Mg3ZnO4 in Pm-3m by RPBE → volume per atom 10.1 Å³/atom
In2GeSiO7 in Cm by GGA-PBEsol → volume per atom 12.5 Å³/atom
IrCo3Si4 in R3 by MACE-MPA-0 (machine-learned potential) → volume per atom 11.5 Å³/atom
Hf4CN3 in R-3m by GGA-PBE → volume per atom 11.8 Å³/atom
Ti4Mn2Ag3O13 in C2/m by PBE+U → volume per atom 11.9 Å³/atom
Ba2BiSbS6 in Fm-3m by LDA → volume per atom 26.2 Å³/atom
Mo2PS2 in R-3m by PBE+D3(BJ) → volume per atom 15.7 Å³/atom
Ti2PbSi in Pmn21 by GGA-PBE → volume per atom 18.9 Å³/atom
L12 AuCu3, under uniaxial strain of +1% in the [001] direction by CHGNet 0.3.0 (machine-learned potential) → volume per atom 13.4 Å³/atom; vs lab value: unstrained AuCu3 (Pm-3m): volume 13.08 Å³/atom (diffraction)
Li2CoNiO4 in I-4m2 by MACE-MPA-0 (machine-learned potential) → volume per atom 9.0 Å³/atom
SrNbO2Se in P4/mmm, at 10 GPa by AM05 → volume per atom 16.0 Å³/atom
HfTa2ZrSi4 in Pmm2, (001) biaxial strain, ε = +2% by r²SCAN → volume per atom 17.1 Å³/atom
GeSi5 in Imm2, pressurized to 4 GPa by GFN1-xTB (tight binding) → volume per atom 21.4 Å³/atom
Ta in Im-3m by BLYP → volume per atom 18.8 Å³/atom; vs lab value: volume 18.06 Å³/atom (diffraction)
Pb2SiC in P-6m2 by LDA → volume per atom 24.9 Å³/atom
α-SnSe in Pnma by rev-vdW-DF2 → volume per atom 27.4 Å³/atom; vs lab value: SnSe (Fm-3m): volume 27.27 Å³/atom (diffraction)
Na4IrO4 in I4/m, -2.4% uniaxial strain along [110] by GGA-PBE → volume per atom 13.7 Å³/atom
CoNi4Si10 in I4/m, (001) biaxial strain, ε = -2% by GFN1-xTB (tight binding) → volume per atom 14.9 Å³/atom
FeCoPtNi in Pmmm, under uniaxial strain of -0.8% in the [001] direction by PET-OMat-S (machine-learned potential) → volume per atom 12.4 Å³/atom
Zn3Ga in Immm, (001) biaxial strain, ε = +1% by GGA-PBE → volume per atom 16.7 Å³/atom
Sc6MgCdC2 in Fm-3m, -1.5% biaxial strain in the (001) plane by GGA-PBE → volume per atom 19.0 Å³/atom
MgCdZn2S4 in P3m1, P3m1 order with 10% unlike pairs by PET-OMat-S (machine-learned potential) → volume per atom 22.4 Å³/atom
TaVSe5 in I4mm, at 2 GPa by SevenNet-0 (machine-learned potential) → volume per atom 36.4 Å³/atom
WMo5N6 in C2/m, under uniaxial strain of +2% in the [001] direction by PET-MAD-S 1.6 (machine-learned potential) → volume per atom 10.1 Å³/atom
La3Ta2N3O4 in I-4m2 by PET-OMat-S (machine-learned potential) → volume per atom 14.3 Å³/atom
MoSnS3Se in P3m1 by PBE+D3(BJ) → volume per atom 20.1 Å³/atom
BeVMn in Ama2, +0.5% biaxial strain in the (001) plane by CHGNet 0.3.0 (machine-learned potential) → volume per atom 10.7 Å³/atom
AlP in P-6m2 by GGA-PBE → volume per atom 16.9 Å³/atom
In5AlN6 in R3 by PET-OMAD-S (machine-learned potential) → volume per atom 14.5 Å³/atom
Sr2Co2Ge in Fdd2 by GGA-PBE → volume per atom 22.0 Å³/atom
HfZr2TiO8 in Pm, (010) biaxial strain, ε = -1% by MACE-MPA-0 (machine-learned potential) → volume per atom 11.6 Å³/atom
In4S3Se3 in R32, (10-10) biaxial strain, ε = -2.4% by GGA-PBE → volume per atom 24.3 Å³/atom